Calculated properties

1. trigonal VSn2S3Se3 (space group P3m1), -3.6% uniaxial strain along [1-100]: PBE+D3(BJ) cell volume per atom 21.7 Å3/atom
2. theta-Al2O3 (space group C2/m): rigid-ion Morse (force field) cell volume per atom 8.9 Å3/atom; vs measured: volume = 9.37 Å³/atom (diffraction)
3. Pt3Au2CuSn6 (space group P-3m1): rSCAN cell volume per atom 20.8 Å3/atom
4. YGa3 (space group Pm-3m), at 10 GPa: r2SCAN+SOC cell volume per atom 17.2 Å3/atom